TlCdCrCl6 (space group P312) was studied in DFT (PBEsol), where its heat of formation equals -1.12 eV per atom.
Within DFT (PBEsol), the (010) surface of Ru3Pt2Ag (space group Cm) (5.4 Å film) is found to have a γ_surf of 2.46 J/m2.
V4InAlC2 (space group P-6m2, hexagonal) was studied in HSEsol, where its near-Fermi-level density of states (DOS, window half-width ≈ 0.2 eV) equals 0.449 states/eV per atom.
Within v2-sregTM, a (001)-oriented surface of V4Al5 (space group I4/mmm, tetragonal) (5.3 Å film) is found to have an electron work function of 4.37 eV.
Within rVV10, a 2D form of ScSeCl (space group Pmmn, orthorhombic) (2 layers) is found to have an EA of 4.83 eV.
A (100)-oriented surface of BaIrPtGa2 (space group P4/nmm, tetragonal) (8.7 Å film) was studied in DFT (PBEsol), where its γ_surf equals 1.09 J/m2.
A lead-for-gallium substitution (Pb_Ga) (site 3 of 6) in Ga6AlP3As4 (space group Cm, monoclinic) (1 in 18) was studied in r²SCAN+rVV10, where its substitution energy E_sub equals 2.19 eV.
Within DFT (PBEsol), In2GeSTe2 (space group I4mm, tetragonal) is found to have a V/N of 25.8 Å3/atom.
Within TM, Ba4Au2O (space group I4/mmm, tetragonal) is found to have a calculated band-gap energy of 0.00 eV.
A silicon-for-carbon substitution (Si_C) in Zr2NbCN2 (space group P-3m1, trigonal) (25% Si) was studied in MS-PBEl, where its near-Fermi-level density of states (DOS, window half-width ≈ 0.4 eV) equals 0.333 states/eV per atom.
Mg2Ta2O7 (space group P-1, triclinic) was studied in TASK, where its electron effective mass m* equals 1.61 m_0.
A tantalum-for-vanadium substitution (Ta_V) (13-fold site) in V3Pd2 (space group I4/mmm, tetragonal) (1 in 15) was studied in r2SCAN meta-GGA, where its length of lattice vector a equals 3.002 Å, its c lattice constant equals 15.66 Å, its mean dopant–neighbour distance over the 13 closest atoms equals 2.788 Å and its volumetric strain based on volume per atom equals 1.521 %.
An iodine-for-sulfur substitution (I_S) in Sc4PSe2S (space group P2/m, monoclinic) (1 in 4) was studied in r2SCAN meta-GGA, where its near-Fermi-level density of states (DOS, window half-width ≈ 0.4 eV) equals 0.485 states/eV per atom.
Within r2SCAN meta-GGA, a (010)-oriented surface of Mg2Zn3S4Se (space group Cm, monoclinic) (5.9 Å film) is found to have a γ_surf of 0.60 J/m2.
Within MACE-MPA-0 (machine-learned potential), a (100)-oriented surface of Zn2Cr3O8 (space group C2/m, monoclinic) (9.5 Å film) is found to have a γ_surf of 0.52 J/m2.
A (10-10)-oriented surface of Fe2CoNi3 (space group P-3m1, trigonal) (4.3 Å film) was studied in r²SCAN+SOC, where its net magnetic moment μ equals 1.70 μB per atom.
Within HSE06 hybrid DFT, a (11-20)-oriented surface of InGa3BP5 (space group R3m, rhombohedral) (3.8 Å film) is found to have a calculated direct band gap of 2.366 eV.
Within DFT-LDA, a neutral tellurium-on-iodine antisite (Te_I) in Cs2TeCl4I2 (space group I4/m, tetragonal) (36-atom cell) is found to have a M_tot per cell of 1.001 μB and a largest local spin magnetic moment μ_spin of 0.406 μB.
A (010)-oriented surface of SrZnSn2 (space group P2_1/m, monoclinic) (13.5 Å film) was studied in HSE06 hybrid DFT (remark: doubtful: it includes the strain energy of another functional's geometry), where its γ_surf equals 0.56 J/m2.
Within r2SCAN meta-GGA, BeAg2SiSe4 (space group I-4) is found to have a V/N of 22.4 Å3/atom.
Sr8Si3GeO16 (space group P1, triclinic) was studied in SevenNet-0+D3(BJ) (machine-learned potential), where its heat of formation equals -3.05 eV per atom.
Within MS-B86bl, a neutral Sn vacancy in SnZnGe2O6 (space group R3) (40-atom cell) is found to have a near-Fermi-level density of states (DOS, window half-width ≈ 0.4 eV) of 0.021 states/eV per atom.
A (11-20)-oriented surface of Mg4Ag3Sn (space group R-3m, rhombohedral) (7.1 Å film) was studied in DFT (PBEsol), where its γ_surf equals 0.75 J/m2.
Within HSE06 hybrid DFT, Cd substituting for Zn (14-fold site) in Pd4Zn2GaSn (space group P4/mmm) (1 in 8) is found to have a substitution energy E_sub of 0.18 eV.
The (110) surface of Sc3Pd2Cu (space group P4/mmm) (6.9 Å film) was studied in HSE06 hybrid DFT, where its calculated band-gap energy equals 0.00 eV.
Within r²SCAN+D3(BJ), W2Mo3S10 (space group Cm, monoclinic) is found to have a calculated direct band gap of 1.543 eV. As measured, Mo0.6W0.4S2 (alloy, P63/mmc) has an optical gap of 1.83 eV (film, 5.2 nm, A exciton peak in optical transmission).
Within HISS, a (100)-oriented surface of LuPb2 (space group I4/mmm, tetragonal) (9.6 Å film) is found to have a near-Fermi-level density of states (DOS, window half-width ≈ 0.2 eV) of 0.682 states/eV per atom.
Ba4N2HI (space group R-3m, rhombohedral) was studied in DFT (PBEsol), where its calculated largest energy gap near the Fermi level equals 0.987 eV and its calculated gap between the highest occupied and lowest unoccupied levels equals 0.987 eV.
A (10-10)-oriented surface of Zn6S5Se (space group P31m, trigonal) (5.7 Å film) was studied in GAM (remark: doubtful: it includes the strain energy of another functional's geometry), where its γ_surf equals 0.39 J/m2.
The (10-10) surface of BeZn2STe2 (space group P63mc) (3.5 Å film) was studied in SOGGA, where its calculated band-gap energy equals 2.03 eV.
Within HSE06 hybrid DFT, a (110)-oriented surface of Mg2Au3Bi (space group P4/mmm, tetragonal) (4.7 Å film) (remark: doubtful: it includes the strain energy of another functional's geometry) is found to have a γ_surf of 0.64 J/m2.
The (11-20) surface of CdZn3S2Te2 (space group P3m1) (10.3 Å film) was studied in r²SCAN+SOC, where its calculated band-gap energy equals 1.75 eV.